Calculated properties

compound & symmetry & system & method & remark & result & observed \\
\hline
LaAl2N3 & Cmc21 & neutral N vacancy & r²SCAN & - & net moment change per monovacancy (ΔM$_{vac}$) 0.35 Bohr magnetons & - \\
NaBiS$_2$ (sodium bismuth disulfide) & I4$_1$/amd, tetragonal & - & HSE06 with spin-orbit coupling & - & calculated VBM–CBM gap 0.3 eV & NaBiS2 (alloy, Fm-3m): band gap 1.4 eV (nanostructure, optical absorption) \\
GdCu$_{11}$AlNb$_3$O$_{16}$ & P1, triclinic & - & r²SCAN & the magnetic order is undecided & largest atomic magnetic moment 6.85 Bohr magnetons; magnetization 0.20 T & - \\
BiCu$_3$Ni$_4$O$_{12}$ & Im$\bar{3}$, cubic & - & r2SCAN+rVV10 & - & D$_{calc}$ 7.42 g/cm³; formation energy with respect to competing phases -8 meV atom⁻¹; crystal binding energy relative to isolated atoms 4.45 eV/atom; density of states at the Fermi energy 0.17 per eV per atom & - \\
Ni$_3$SnGe & Pmma, orthorhombic & - & r²SCAN & - & modulus of rigidity 77 GPa; E 198 GPa & - \\
Zr9O2N4 & P-3c1 & (10-13) surface & r²SCAN & - & specific surface energy 2.1 J/m2 & - \\
Zn$_9$GeS$_{10}$ & C222$_1$, orthorhombic & - & r2SCAN, with faces that a learned potential relaxed and DFT didn't & - & formation energy of a 5 nm nanoparticle from MLIP-relaxed slabs (no DFT relaxation) -0.785 eV/atom & - \\
AgMgGaSe$_3$ & Cm, monoclinic & - & r2SCAN+rVV10 & - & D$_{calc}$ 4.84 g/cm³; formation energy with respect to competing phases 37 meV atom⁻¹; crystal binding energy relative to isolated atoms 3.48 eV/atom & - \\
(0 0 1) NaNi$_{34}$Zn$_{23}$GaGe$_5$ surface & Cmmm, orthorhombic & - & RPBE & - & RPBE adsorption energy of O -0.36 eV; CO adsorption energy (RPBE) -1.79 eV; RPBE adsorption energy difference ΔE_O − ΔE_CO 1.42 eV & - \\
Hf5Ir3B & P63/mcm & (10-11) surface & GGA-PBEsol & - & specific surface energy 2.1 J/m2 & - \\
Ta$_{16}$W$_{16}$O$_{87}$Te & R3m, rhombohedral & - & r²SCAN & - & D$_{calc}$ 6.33 g/cm³; formation energy with respect to competing phases 50 meV atom⁻¹; crystal binding energy relative to isolated atoms 6.78 eV/atom & - \\
Ir$_5$Au$_2$Ga$_5$ & P4mm, tetragonal & - & r²SCAN & - & average volume per atom 15 Å³ per atom & - \\
ordered Cd$_{0.125}$Zn$_{0.875}$P$_2$ & C2, monoclinic & - & r²SCAN & - & bulk modulus B$_0$ 75 GPa & - \\
AgW$_{13}$Te$_4$Se$_{22}$ & R3, rhombohedral & - & r2SCAN+rVV10 & - & calculated VBM–CBM gap 0.0 eV & - \\
Sr$_2$CoRuO$_6$ & P4/mbm, tetragonal & - & GGA-PBEsol & - & total magnetic moment per atom 0.0 μ_B/atom & - \\
ZrTa5C5 & C2/m & - & r²SCAN & - & enthalpy of formation -0.7 eV/atom & - \\
NaYSiO$_4$ (sodium yttrium orthosilicate) & Pnma, orthorhombic & (0 1 0) surface plane & r²SCAN & on (010), with the saddle 0.14 eV below the gas & r2SCAN H$_2$(g) dissociative chemisorption barrier 0 eV & - \\
ThCo$_2$Be$_3$Al$_6$ & P6/mmm, hexagonal & - & r²SCAN & - & enthalpy of formation -0.3 eV/atom & - \\
Sc3TiRh4SbTe3 & P-43m & interstitial H & r2SCAN+rVV10, against HSE06's band edges & - & donor level below the CBM 0.67 eV; acceptor ionization energy ΔE$_A$ from the valence band edge 0.55 eV; ionization energy of the deepest defect level, measured from the nearer band edge 0.55 eV; formation energy of H_i⁺ at the VBM 1.36 eV & - \\
Ti$_{16}$Os$_{16}$Ir$_{16}$Ga$_{15}$Ge & Fmm2, orthorhombic & hydrogen interstitial ($\mathrm{H_{i}}$) & r²SCAN & - & E$_b$ of one added H atom -0.87 eV; ΔV on adding one H atom 4.3 Å^3; Δμ$_{tot}$ of the cell upon incorporation of a single H atom 0.00 Bohr magnetons & - \\
Zn$_2$TiO$_4$ (dizinc titanate) & I$\bar{4}$2d, tetragonal & - & derived from the study of a defect (r2SCAN, against HSE06's band edges), and from the study of self-trapping (r2SCAN, with the carrier's self-interaction removed) & - & ΔE for replacing h⁺ with H⁺ -1.82 eV & - \\
KBF4 & Ia-3d & - & HSE & - & calculated min. direct gap 9.48 eV & - \\
LiNi$_4$Ga$_3$Rh$_4$O$_{16}$ & P$\bar{4}$m2, tetragonal & - & r²SCAN & the magnetic order is undecided & total magnetic moment per atom 0.2 μ_B/atom & - \\
TaNiAl & Cmcm, orthorhombic & - & r²SCAN & - & modulus of rigidity 126 GPa; E 313 GPa & - \\
Ir3Si7 & Im-3m & - & r²SCAN & - & bulk modulus B$_0$ 206 GPa & - \\
YB$_2$C$_2$ & P4/mbm, tetragonal & - & r²SCAN & - & total magnetic moment per atom 0.0 μ_B/atom & - \\
Na$_2$LiCuAl$_4$Si$_2$ & I4/mmm, tetragonal & - & r²SCAN & - & enthalpy of formation -0.1 eV/atom & - \\
NiCd & Cmcm, orthorhombic & face: (0 1 0) & r²SCAN & on (010) & U$_{PZC}$ from r2SCAN -0.54 V; double-layer capacitance (r2SCAN) 17.4 μF/cm² & - \\
ordered Zn$_2$Ga$_{0.5}$Al$_{0.5}$AsSe$_2$ & C2, monoclinic & - & r²SCAN & - & bulk modulus B$_0$ 66 GPa & - \\
Pd2MnIn & Fm-3m & - & r²SCAN & - & enthalpy of formation -0.6 eV/atom & - \\
SmPt3Ge & P4/nmm, #129 & (101) surface & r²SCAN & - & specific surface energy 1.3 J/m2 & - \\
Cd$_4$PtO$_6$ & R$\bar{3}$c, rhombohedral & - & r²SCAN & - & average volume per atom 13 Å³ per atom & - \\